Simulation summary

* Pb5S4Se in R-3m: PBE calculated E$_{g}$ 0.47 eV
* (110) AuCu I surface, film thickness 6.1 Å: LDA calculated E$_{g}$ 0.00 eV
* (100) TiNiGeV surface in Pmn2$_{1}$, film thickness 8.4 Å: PBEsol (remark: doubtful) calculated E$_{g}$ 0.00 eV
* (110) half-Heusler NbFeSb surface, film thickness 10.5 Å: r2SCAN (remark: doubtful) calculated E$_{g}$ 0.00 eV; vs experiment: bulk NbFeSb (F-43m): band gap = 0.41 eV (room-temperature FTIR reflectance)
* WMoSi4 in C2/m, (100) surface, 3.9 Å film: PBE calculated E$_{g}$ 0.00 eV
* GaB2N3 in Imm2, (100) surface, 4.1 Å film: r2SCAN calculated E$_{g}$ 1.41 eV
* (001) MgC$_{2}$ surface in I4/mmm, film thickness 16.9 Å: HSE06@PBE calculated E$_{g}$ 3.21 eV
* (001) ordered Sn$_{0.25}$Si$_{0.75}$ surface in Cmcm, H-terminated 4.0 Å slab: HSE06@PBE calculated E$_{g}$ 2.74 eV
* ZrO2 in P42/nmc: PBE0 calculated E$_{g}$ 6.48 eV; vs experiment: band gap = 5.8 eV (tetragonal)
* SnSb2Se2Te2 in R3m: LDA calculated E$_{g}$ 0.00 eV
* NaLiV2O6 in C2/c: AM05 calculated E$_{g}$ 3.11 eV
* MgCd3O4 in P-43m: HSE03 calculated E$_{g}$ 1.62 eV
* KTl$_{2}$Li$_{3}$I$_{3}$Br$_{3}$ in Cm: PBEsol calculated E$_{g}$ 2.50 eV
* (11$\bar{2}$0) CuPt-ordered In$_{0.5}$Al$_{0.5}$P surface in R3m, film thickness 6.1 Å: HSE06@PBE calculated E$_{g}$ 1.30 eV; vs experiment: In0.5Al0.5P (alloy, F-43m): smallest direct gap = 2.69 eV (film, 5 K)
* CdIn$_{2}$Se$_{2}$S$_{2}$ in C2: rSCAN calculated E$_{g}$ 1.62 eV; vs experiment: CdIn2Se2S2 (phase not stated): band gap = 1.95 eV (298 K)
* (010) In$_{2}$GaAlAs$_{4}$ surface in Cm, film thickness 6.2 Å: r2SCAN calculated E$_{g}$ 0.59 eV
* zinc-blende CdS: PBE0@PBE calculated E$_{g}$ 2.68 eV; vs experiment: band gap = 2.42 eV (sphalerite, 298 K)
* AgCl, (001) film, about 11 Å thick: HSE06@PBE calculated E$_{g}$ 2.58 eV
* ordered Sn$_{0.5}$Ge$_{0.5}$F$_{2}$ in P2$_{1}$: PBE0 calculated E$_{g}$ 5.51 eV
* (110) rock-salt AlN surface, film thickness 22.9 Å: PBE0@PBE calculated E$_{g}$ 3.20 eV; vs experiment: bulk AlN (P63mc): band gap = 6.02 eV
* rhombohedral BN, ultrathin sheet, 3-layer stack: rev-vdW-DF2 calculated E$_{g}$ 4.19 eV; vs experiment: BN (R3m): optical gap = 6.15 eV (film, 1 layer, 4 K, deep-UV reflectance contrast)
* RuPt$_{4}$, thin (001)-oriented layer, parent-cubic {110} orientation, thickness of about 14 Å, with replacement of the outermost platinum by nickel: PBEsol calculated E$_{g}$ 0.00 eV
* SnSSe, sheet: PBEsol calculated E$_{g}$ 0.82 eV
* Al$_{6}$P$_{2}$SbAs$_{3}$ in Cm: PBEsol calculated E$_{g}$ 0.82 eV